{"formula": "beta-MoB", "sg": "Cmcm", "case": "-1.6% biaxial strain in the (001) plane", "xc": "HSE06 hybrid DFT", "calculated energy gap [eV]": 0.0, "lab value": "unstrained MoB (β, Cmcm): band gap 0 eV (metallic, no gap)"}
{"formula": "W2Nb", "sg": "Cmme", "xc": "LAK", "calculated energy gap [eV]": 0.0}
{"formula": "ZrCdRb2O4", "sg": "I-4", "xc": "DSH", "calculated energy gap [eV]": 6.0}
{"formula": "antiperovskite Mg3NSb", "xc": "HSE06 hybrid DFT", "calculated energy gap [eV]": 1.4, "lab value": "Mg3NSb (Pm-3m): smallest direct gap 1.3 eV (film, 295 K, optical absorption onset)"}
{"formula": "CdCuKS2", "sg": "Cmme", "xc": "DD-r²SCANH", "calculated energy gap [eV]": 3.7}
{"formula": "Ge3S3SeTe2", "sg": "P31m", "xc": "r²SCAN+D3(BJ)-ATM", "calculated energy gap [eV]": 0.0}
{"formula": "PdRuSi2", "sg": "P4/mmm", "xc": "HSEsol", "calculated energy gap [eV]": 0.0}
{"formula": "Ni2Sc2Si", "sg": "Immm", "case": "-2.25% biaxial strain in the (001) plane", "xc": "r2SCAN meta-GGA", "calculated energy gap [eV]": 0.0}
{"formula": "Ga2S3", "sg": "Imm2", "case": "-0.5% biaxial strain in the (001) plane", "xc": "evGW0@r²SCAN", "calculated energy gap [eV]": 3.2, "lab value": "unstrained Ga2S3 (α, monoclinic, Cc): optical gap 3.44 eV"}
{"formula": "TiNiSi4", "sg": "R-3m", "xc": "WC", "calculated energy gap [eV]": 0.0}
{"formula": "Al2Zn2La", "sg": "P4/mmm", "xc": "WC", "calculated energy gap [eV]": 0.0}
{"formula": "Ca2Y2AgAuTe6", "sg": "Amm2", "case": "-1% biaxial strain in the (001) plane", "xc": "r²SCAN+SOC", "calculated energy gap [eV]": 0.7}
{"formula": "alpha-Mg2C3", "xc": "PBEsol+D3(BJ)", "calculated energy gap [eV]": 1.5}
{"formula": "B31 NiSi", "case": "+0.75% uniaxial strain along [010]", "xc": "HISS", "calculated energy gap [eV]": 0.0, "lab value": "unstrained NiSi (Pnma): band gap 0 eV (metallic, no gap)"}
{"formula": "SiSeS", "sg": "P21", "xc": "DSH", "calculated energy gap [eV]": 4.6}
{"formula": "AgBSe2", "sg": "Cc", "case": "at 4 GPa", "xc": "HSE06 hybrid DFT", "calculated energy gap [eV]": 1.9}
{"formula": "fcc Ca", "sg": "Fm-3m", "xc": "DFT (PBEsol)", "calculated energy gap [eV]": 0.0, "lab value": "band gap 0 eV (a metal, no gap)"}
{"formula": "BaPb3S4", "sg": "Cmmm", "case": "-1.6% uniaxial strain along [010]", "xc": "HSE06 hybrid DFT", "calculated energy gap [eV]": 1.3}
{"formula": "GaMg2", "sg": "P63/mmc", "xc": "PBEsol+D3", "calculated energy gap [eV]": 0.0}
{"formula": "TiSiO4", "sg": "Pmc21", "xc": "evGW0@PBEsol", "calculated energy gap [eV]": 5.6}
{"formula": "NiPt2Si6", "sg": "P-3m1", "xc": "HSE06 hybrid DFT", "calculated energy gap [eV]": 0.0}
{"formula": "SnPdAu", "sg": "Pmn21", "case": "on the lattice of AuInSn", "xc": "HISS+SOC", "calculated energy gap [eV]": 0.0}
{"formula": "Ga3PAsSb", "sg": "P3m1", "case": "on the lattice of In3PAsSb", "xc": "HSE06 hybrid DFT", "calculated energy gap [eV]": 0.0}
{"formula": "B19 MoIr", "sg": "Pmma", "case": "+2% biaxial strain in the (001) plane", "xc": "HSEsol+SOC", "calculated energy gap [eV]": 0.0, "lab value": "unstrained MoIr (Pmma): band gap 0 eV (a metal, no gap)"}
{"formula": "ZnCdMg2Se4", "sg": "Cm", "case": "+0.8% biaxial strain in the (001) plane", "xc": "HSE06 hybrid DFT", "calculated energy gap [eV]": 2.6}
{"formula": "Zn4CdSe5", "sg": "R3m", "case": "on the lattice of CdZn4S5", "xc": "DFT-LDA", "calculated energy gap [eV]": 1.1, "lab value": "Cd0.2Zn0.8Se (alloy, zincblende, F-43m): band gap 2.37 eV (film, 300 K, spectroscopic ellipsometry)"}
{"formula": "Cd5Ba", "sg": "P6/mmm", "case": "on the lattice of BaAg5", "xc": "OFR2", "calculated energy gap [eV]": 0.0}
{"formula": "Al2Ni", "sg": "Pnnm", "case": "on the lattice of NiSi2", "xc": "HSE06 hybrid DFT", "calculated energy gap [eV]": 0.0}
{"formula": "CdCN2", "sg": "R-3m", "xc": "HSE06 hybrid DFT", "calculated energy gap [eV]": 3.6}
{"formula": "zinc blende GaSb", "case": "+3.6% shear strain between [001] and [110]", "xc": "DFT-LDA", "calculated energy gap [eV]": 0.0, "lab value": "unstrained GaSb (zincblende, F-43m): band gap 0.81 eV (4 K)"}
{"formula": "TaKN2", "sg": "I-42d", "xc": "HSE06 hybrid DFT", "calculated energy gap [eV]": 3.7, "lab value": "TaKN2 (Pbca): band gap 2.5 eV (powder, diffuse reflectance)"}
{"formula": "CdSe", "sg": "Fm-3m", "case": "-2.4% biaxial strain in the (110) plane", "xc": "MS2", "calculated energy gap [eV]": 0.0, "lab value": "unstrained CdSe (hexagonal, point group 6mm): band gap 1.67 eV (single crystal, 298 K, direct)"}